Calculated properties

r2SCAN predicts that Li7Ag5Se6 in P1 has a total magnetic moment per atom of 0.00 μB/atom.
a learned potential, in random cells that it relaxed and DFT didn't gives Co2AlSi2 in P-3m1 (pair: Al Si) an E_ord (MLIP) of -4 meV per atom.
r²SCAN+rVV10 predicts that BiAuCa2 in Amm2, orthorhombic has a total magnetic moment per atom of 0.00 μB/atom.
r2SCAN gives NaSrFe2O6 in R3 (remark: the magnetic order is undecided) a maximum local magnetic moment of 2.48 Bohr magnetons and a saturation magnetic polarisation Js of 0.10 T.
PBE gives MgBa2As2 in Cmc21, orthorhombic a calculated smallest direct gap of 0.89 eV.
r2SCAN predicts that MgKP in P63/mmc, hexagonal has a heat of formation of -0.66 eV atom⁻¹.
r2SCAN predicts that LuLiO2 in I41/amd, tetragonal has a shear modulus of elasticity of 66 GPa and an E of 165 GPa.
r2SCAN predicts that Pt4BaB4 in I4/m, tetragonal has an average volume per atom of 14.2 A^3/atom.
a learned potential, which relaxed it where DFT didn't predicts that Cu3O4 in Immm, orthorhombic has a relaxed volume (MLIP only) of 10.57 A^3/atom, an E_form (relaxed and evaluated with an ML potential) of -0.538 eV atom⁻¹ and an energy above hull (E_hull) from relaxation with only a machine learning interatomic potential of 125 meV per atom.
r²SCAN+rVV10 gives nitronium nitrate (nitric anhydride) in P63/mmc, hexagonal a heat of formation of -0.18 eV atom⁻¹. In experiments on N2O5 (P63/mmc), the formation enthalpy is -43.1 kJ/mol, or -0.0638 eV/atom (solid, 298 K).
r2SCAN gives La2SeS2 in Pnma, orthorhombic a total magnetic moment per atom of 0.00 μB/atom.
HSEsol predicts that CsInBr3 in Fm-3m has a heat of formation of -1.34 eV atom⁻¹.
r²SCAN+U gives Ni2MgK3F9 in P4/mmm, tetragonal a density ρ of 3.71 g/cm^3 and an energy relative to competing phases of 1 meV per atom.
PBE gives tripotassium hexahydridoaluminate in P21/c, monoclinic a heat of formation of -0.21 eV atom⁻¹.
r2SCAN gives IrSi2 in Fm-3m a shear modulus of elasticity of 28 GPa and an E of 81 GPa.
r2SCAN predicts that Ni6Y13 in Im-3, cubic has a maximum local magnetic moment of 0.73 Bohr magnetons, a saturation magnetic polarisation Js of 0.05 T, an unsigned degree of spin polarisation at EF of 43 % and an energy of the lowest non-ferromagnetic order relative to the ferromagnetic state of 29 meV per magnetic atom.
DD-r²SCANH with spin-orbit coupling gives monoclinic Cu2SiS3 in Cc a calculated VBM–CBM gap of 2.51 eV. In the lab, it shows a band gap of 2.56 eV (powder).
r2SCAN gives NaCoS2 in Fd-3m a density ρ of 3.88 g/cm^3, an energy relative to competing phases of 60 meV per atom and a crystal binding energy relative to isolated atoms of 3.70 eV atom⁻¹.
r2SCAN predicts that MgMn2As2 in P42/nmc has a density ρ of 4.34 g/cm^3, an energy relative to competing phases of -16 meV per atom and a crystal binding energy relative to isolated atoms of 3.34 eV atom⁻¹.
r²SCAN+D4 predicts that SiAs2S5 in P-421m, tetragonal has a calculated VBM–CBM gap of 2.40 eV.
r2SCAN gives Pt4Ru4Sb in I41/amd, tetragonal a shear modulus of elasticity of 111.6 GPa and an E of 289 GPa.
r²SCAN+rVV10 gives RbNiCl3 in Pm-3m an average volume per atom of 22.2 A^3/atom. Experiment gives RbNiCl3 (P63/mmc) a volume of 24.74 Å³/atom (diffraction).
r²SCANh predicts that Ba2PbTiO5 in P4mm has a calculated smallest direct gap of 2.88 eV, a density ρ of 7.20 g/cm^3 and an energy relative to competing phases of 124 meV per atom.
r²SCAN+rVV10 predicts that HgW2As in P4/nmm, tetragonal has a total magnetic moment per atom of 0.00 μB/atom.
r2SCAN gives sodium nickel fluoride in Pnma, orthorhombic a total magnetic moment per atom of 0.00 μB/atom. Measurements on NaNiF3 (phase not stated) find a saturation moment per atom of 0.0118 μB (in a saturating field, 77 K, weak ferromagnetic moment of canted antiferromagnet).
PBE predicts that Ti2MgO4 in P-4m2, tetragonal has a density ρ of 3.96 g/cm^3, an energy relative to competing phases of 4 meV per atom, a crystal binding energy relative to isolated atoms of 6.33 eV atom⁻¹ and an electronic density of states at the Fermi level N(EF) of 0.37 per eV per atom. In experiments on Ti2MgO4 (spinel, Fd-3m), the density is 4.05 g/cm³ (pycnometry).
r²SCAN+U gives Fe2O3 in C2/c a maximum local magnetic moment of 3.91 Bohr magnetons, a saturation magnetic polarisation Js of 0.00 T and an energy of the lowest non-ferromagnetic order relative to the ferromagnetic state of -218.9 meV per magnetic atom. Experiment gives Fe2O3 (α, R-3c) an ordered moment of 4.9 μB (for Fe). Experiment gives Fe2O3 (γ, spinel, Fd-3m) a saturation magnetisation of 0.52 T (293 K).
r2SCAN gives Gd4O4Se3 in Amm2 a total magnetic moment per atom of 0.00 μB/atom.
a study of an altermagnet's splitting in HSE06 (with r²SCAN+rVV10's k-mesh correction) predicts that rutile MnF2 in P42/mnm has a HSE06 mean altermagnetic band splitting of 0.059 eV.
r²SCAN+U predicts that Mn7Fe2O10 in P2 has a density ρ of 4.21 g/cm^3.
HSE06 gives LuTlF4 in Pmc21, orthorhombic a calculated smallest direct gap of 4.58 eV.
r2SCAN predicts that GaZn2Ba2Ge in Pmmn, orthorhombic has an average volume per atom of 28.3 A^3/atom.